Calculated properties

According to PBEsol+DMFT at 600 K with a fixed double counting, paramagnetic, Pd7Se4 (P2_12_12) has a charge gap of the paramagnetic DMFT solution of 0.0 eV, a m*/m_band (DMFT) of 1.09, a DMFT-calculated electronic heat capacity coefficient per f.u. of 12.9 mJ/(mol K²), a largest unscreened (instantaneous) local moment along one axis within DMFT of 0.81 μB and a maximum persistent local magnetic moment along one axis in the paramagnetic state (DMFT) of 0.05 μB.

At the r2SCAN+DMFT at 600 K with U = 4.5 eV and a fixed double counting, paramagnetic level, Fe7CoRh6 (R-3) (u: 4.5, double counting: fixed, bands: r2scan, kelvin: 600) shows a charge gap of the paramagnetic DMFT solution of 0.0 eV, a maximum persistent local magnetic moment along one axis in the paramagnetic state (DMFT) of 2.71 μB and a largest unscreened (instantaneous) local moment along one axis within DMFT of 2.92 μB.

At the r2SCAN+DMFT at 600 K with J = 0.6 eV and a fixed double counting, paramagnetic level, TiFeGe (P-62m) (j: 0.6, double counting: fixed, bands: r2scan, kelvin: 600) shows a charge gap of the paramagnetic DMFT solution of 0.0 eV, a maximum persistent local magnetic moment along one axis in the paramagnetic state (DMFT) of 0.68 μB and a largest unscreened (instantaneous) local moment along one axis within DMFT of 1.75 μB.

At the r2SCAN+DMFT at 600 K with a fixed double counting, paramagnetic level, ZrNb3Mn4Si4 (Pm) (double counting: fixed, bands: r2scan, kelvin: 600) shows a charge gap of the paramagnetic DMFT solution of 0.0 eV, a maximum persistent local magnetic moment along one axis in the paramagnetic state (DMFT) of 1.79 μB and a largest unscreened (instantaneous) local moment along one axis within DMFT of 2.52 μB.

At the r2SCAN+DMFT at 600 K with a fixed double counting, paramagnetic level, Co6Pd3C (Fmmm) (double counting: fixed, bands: r2scan, kelvin: 600) shows a charge gap of the paramagnetic DMFT solution of 0.0 eV.

According to r2SCAN+DMFT at 600 K with U = 2 eV, J = 0.7 eV and a fixed double counting, paramagnetic, Li15PdTe8 (F-43m) (u: 2.0, j: 0.7, double counting: fixed, bands: r2scan, kelvin: 600) has a charge gap of the paramagnetic DMFT solution of 0.0 eV, a maximum persistent local magnetic moment along one axis in the paramagnetic state (DMFT) of 0.40 μB and a largest unscreened (instantaneous) local moment along one axis within DMFT of 0.78 μB.

According to PBEsol+DMFT at 600 K with a fixed double counting, paramagnetic, Mn2ZnC (P4/nmm) has a charge gap of the paramagnetic DMFT solution of 0.0 eV, an instantaneous on-site magnetic moment m_inst (DMFT) of 3.2 μB and a long-lived local magnetic moment (DMFT) of 2.88 μB.

At the r2SCAN+DMFT at 600 K with a fixed double counting, paramagnetic level, Mn2Fe2AlB4 (Immm) (double counting: fixed, bands: r2scan, kelvin: 600) shows a charge gap of the paramagnetic DMFT solution of 0.0 eV, a maximum persistent local magnetic moment along one axis in the paramagnetic state (DMFT) of 0.82 μB and a largest unscreened (instantaneous) local moment along one axis within DMFT of 2.01 μB.

According to PBEsol+DMFT at 600 K with no U on the anions and a fixed double counting, paramagnetic, La2CoN2 (I4/mmm) (double counting: fixed, bands: pbesol, kelvin: 600) has a charge gap of the paramagnetic DMFT solution of 0.0 eV, a m*/m_band (DMFT) of 3.26, a DMFT-calculated electronic heat capacity coefficient per f.u. of 34.8 mJ/(mol K²), a maximum persistent local magnetic moment along one axis in the paramagnetic state (DMFT) of 1.07 μB and a largest unscreened (instantaneous) local moment along one axis within DMFT of 1.67 μB.

At the PBEsol+DMFT at 600 K, paramagnetic level, CrIrO5 (C2) (double counting: following, bands: pbesol, kelvin: 600) shows a charge gap of the paramagnetic DMFT solution of 0.0 eV, a m*/m_band (DMFT) of 1.27, a DMFT-calculated electronic heat capacity coefficient per f.u. of 11.2 mJ/(mol K²), a long-lived local magnetic moment (DMFT) of 0.50 μB and an instantaneous on-site magnetic moment m_inst (DMFT) of 1.9 μB.

According to r2SCAN+DMFT at 600 K with a fixed double counting, paramagnetic, Ti2Co3RhIn2 (Pn-3m) (double counting: fixed, bands: r2scan, kelvin: 600) has a charge gap of the paramagnetic DMFT solution of 0.0 eV, a maximum persistent local magnetic moment along one axis in the paramagnetic state (DMFT) of 0.52 μB and a largest unscreened (instantaneous) local moment along one axis within DMFT of 1.54 μB.

According to r2SCAN+DMFT at 600 K with a fixed double counting, paramagnetic, SrSc4Pd5 (P4/mmm) has a charge gap of the paramagnetic DMFT solution of 0.0 eV, a m*/m_band (DMFT) of 1.00, a largest unscreened (instantaneous) local moment along one axis within DMFT of 0.71 μB and a maximum persistent local magnetic moment along one axis in the paramagnetic state (DMFT) of 0.00 μB.

According to r2SCAN+DMFT at 600 K with a fixed double counting, paramagnetic, TiFeAl (Cmcm) has a charge gap of the paramagnetic DMFT solution of 0.0 eV.

At the r2SCAN+DMFT at 600 K, paramagnetic level, ZnMn3O4 (P-43m) (double counting: following, kelvin: 600) shows a charge gap of the paramagnetic DMFT solution of 2.2 eV, a maximum persistent local magnetic moment along one axis in the paramagnetic state (DMFT) of 4.80 μB and a largest unscreened (instantaneous) local moment along one axis within DMFT of 4.82 μB.

According to r2SCAN+DMFT at 600 K with a fixed double counting, paramagnetic, La2Co3NiB4 (C222) (double counting: fixed, bands: r2scan, kelvin: 600) has a charge gap of the paramagnetic DMFT solution of 0.0 eV, a m*/m_band (DMFT) of 1.12, a DMFT-calculated electronic heat capacity coefficient per f.u. of 8.9 mJ/(mol K²), a maximum persistent local magnetic moment along one axis in the paramagnetic state (DMFT) of 0.06 μB and a largest unscreened (instantaneous) local moment along one axis within DMFT of 1.39 μB.

According to r2SCAN+DMFT at 600 K with a fixed double counting, paramagnetic, Nb3Mn3AlSi2 (P-62m) (double counting: fixed, bands: r2scan, kelvin: 600) has a charge gap of the paramagnetic DMFT solution of 0.0 eV, a maximum persistent local magnetic moment along one axis in the paramagnetic state (DMFT) of 1.04 μB and a largest unscreened (instantaneous) local moment along one axis within DMFT of 2.24 μB.

At the PBEsol+DMFT at 600 K with a fixed double counting, paramagnetic level, ZrTiVMn3 (P63mc) (double counting: fixed, bands: pbesol, kelvin: 600) shows a charge gap of the paramagnetic DMFT solution of 0.0 eV, a m*/m_band (DMFT) of 1.46, a DMFT-calculated electronic heat capacity coefficient per f.u. of 27.2 mJ/(mol K²), a maximum persistent local magnetic moment along one axis in the paramagnetic state (DMFT) of 0.50 μB and a largest unscreened (instantaneous) local moment along one axis within DMFT of 2.08 μB.

At the r2SCAN+DMFT at 600 K with a fixed double counting, paramagnetic level, CoRhGe (Pnma) (double counting: fixed, bands: r2scan, kelvin: 600) shows a charge gap of the paramagnetic DMFT solution of 0.0 eV, a maximum persistent local magnetic moment along one axis in the paramagnetic state (DMFT) of 0.42 μB and a largest unscreened (instantaneous) local moment along one axis within DMFT of 1.44 μB.

At the PBEsol+DMFT at 600 K with a fixed double counting, paramagnetic level, MoRu7 (P-6m2) shows a charge gap of the paramagnetic DMFT solution of 0.0 eV, a m*/m_band (DMFT) of 1.15, a DMFT-calculated electronic heat capacity coefficient per f.u. of 17.0 mJ/(mol K²), a largest unscreened (instantaneous) local moment along one axis within DMFT of 1.77 μB and a maximum persistent local magnetic moment along one axis in the paramagnetic state (DMFT) of 0.09 μB.

According to PBEsol+DMFT at 600 K with a fixed double counting, paramagnetic, LiV7As8 (C2/m) (double counting: fixed, bands: pbesol, kelvin: 600) has a charge gap of the paramagnetic DMFT solution of 0.0 eV, a maximum persistent local magnetic moment along one axis in the paramagnetic state (DMFT) of 1.49 μB and a largest unscreened (instantaneous) local moment along one axis within DMFT of 2.28 μB.

At the r2SCAN+DMFT at 600 K with a fixed double counting, paramagnetic level, Co2Be9Ge (P-4m2) (double counting: fixed, bands: r2scan, kelvin: 600) shows a charge gap of the paramagnetic DMFT solution of 0.0 eV, a m*/m_band (DMFT) of 1.21, a DMFT-calculated electronic heat capacity coefficient per f.u. of 4.1 mJ/(mol K²), a maximum persistent local magnetic moment along one axis in the paramagnetic state (DMFT) of 0.07 μB and a largest unscreened (instantaneous) local moment along one axis within DMFT of 1.27 μB.

At the PBEsol+DMFT at 600 K with a fixed double counting, paramagnetic level, CuCoSe2 (P-42m) (double counting: fixed, bands: pbesol, kelvin: 600) shows a charge gap of the paramagnetic DMFT solution of 0.0 eV, a m*/m_band (DMFT) of 1.68, a DMFT-calculated electronic heat capacity coefficient per f.u. of 14.6 mJ/(mol K²), a maximum persistent local magnetic moment along one axis in the paramagnetic state (DMFT) of 0.78 μB and a largest unscreened (instantaneous) local moment along one axis within DMFT of 1.68 μB.

At the PBEsol+DMFT at 600 K with a fixed double counting, paramagnetic level, V9Mn12InGa2 (I4/mmm) (double counting: fixed, bands: pbesol, kelvin: 600) shows a charge gap of the paramagnetic DMFT solution of 0.0 eV, a m*/m_band (DMFT) of 2.19, a DMFT-calculated electronic heat capacity coefficient per f.u. of 224.2 mJ/(mol K²), a maximum persistent local magnetic moment along one axis in the paramagnetic state (DMFT) of 1.04 μB and a largest unscreened (instantaneous) local moment along one axis within DMFT of 2.31 μB.

At the r2SCAN+DMFT at 600 K with a fixed double counting, paramagnetic level, VCo3Be2 (Cmcm) (double counting: fixed, bands: r2scan, kelvin: 600) shows a charge gap of the paramagnetic DMFT solution of 0.0 eV and a m*/m_band (DMFT) of 1.30.

At the r2SCAN+DMFT at 600 K with a fixed double counting, paramagnetic level, HfMnP (Pnma) (double counting: fixed, bands: r2scan, kelvin: 600) shows a charge gap of the paramagnetic DMFT solution of 0.0 eV, a maximum persistent local magnetic moment along one axis in the paramagnetic state (DMFT) of 1.50 μB and a largest unscreened (instantaneous) local moment along one axis within DMFT of 2.34 μB.

According to PBEsol+DMFT at 600 K with a fixed double counting, paramagnetic, Ti4Mn2C (Fd-3m) (double counting: fixed, bands: pbesol, kelvin: 600) has a charge gap of the paramagnetic DMFT solution of 0.0 eV, a m*/m_band (DMFT) of 1.68, a DMFT-calculated electronic heat capacity coefficient per f.u. of 32.5 mJ/(mol K²), a maximum persistent local magnetic moment along one axis in the paramagnetic state (DMFT) of 1.08 μB and a largest unscreened (instantaneous) local moment along one axis within DMFT of 2.36 μB.

At the r2SCAN+DMFT at 600 K with a fixed double counting, paramagnetic level, Nb3V2Mn7 (R3m) (double counting: fixed, bands: r2scan, kelvin: 600) shows a charge gap of the paramagnetic DMFT solution of 0.0 eV and a largest unscreened (instantaneous) local moment along one axis within DMFT of 2.13 μB.

At the r2SCAN+DMFT at 600 K with a fixed double counting, paramagnetic level, Mn6Cu3Ga (P4mm) (double counting: fixed, kelvin: 600) shows a charge gap of the paramagnetic DMFT solution of 0.0 eV.

At the r2SCAN+DMFT at 600 K with a fixed double counting, paramagnetic level, CoPd3Cu4 (Im-3m) (double counting: fixed, bands: r2scan, kelvin: 600) shows a charge gap of the paramagnetic DMFT solution of 0.0 eV, a maximum persistent local magnetic moment along one axis in the paramagnetic state (DMFT) of 1.80 μB and a largest unscreened (instantaneous) local moment along one axis within DMFT of 1.92 μB.

According to PBEsol+DMFT at 600 K with a fixed double counting, paramagnetic, MnP-type PdSi (Pnma) has a charge gap of the paramagnetic DMFT solution of 0.0 eV, a m*/m_band (DMFT) of 1.00, a DMFT-calculated electronic heat capacity coefficient per f.u. of 1.1 mJ/(mol K²), a largest unscreened (instantaneous) local moment along one axis within DMFT of 0.77 μB and a maximum persistent local magnetic moment along one axis in the paramagnetic state (DMFT) of 0.00 μB. Experimentally, it has a band gap of 0 eV (B31, a metal, no gap).

At the PBEsol+DMFT at 600 K with a fixed double counting, paramagnetic level, LaThCo2Ni8 (P6/mmm) (double counting: fixed, kelvin: 600) shows a charge gap of the paramagnetic DMFT solution of 0.0 eV, a m*/m_band (DMFT) of 1.70, a DMFT-calculated electronic heat capacity coefficient per f.u. of 89.5 mJ/(mol K²), a maximum persistent local magnetic moment along one axis in the paramagnetic state (DMFT) of 0.60 μB and a largest unscreened (instantaneous) local moment along one axis within DMFT of 1.51 μB.

According to PBEsol+DMFT at 600 K with J = 0.41 eV and a fixed double counting, paramagnetic, CuAl2-type FeGe2 (j: 0.41, double counting: fixed, bands: pbesol, kelvin: 600) has a charge gap of the paramagnetic DMFT solution of 0.0 eV, a m*/m_band (DMFT) of 1.80, a DMFT-calculated electronic heat capacity coefficient per f.u. of 22.0 mJ/(mol K²), a maximum persistent local magnetic moment along one axis in the paramagnetic state (DMFT) of 0.60 μB and a largest unscreened (instantaneous) local moment along one axis within DMFT of 1.66 μB. Experimentally, FeGe2 (I4/mcm) has a band gap of 0 eV (metallic, no gap).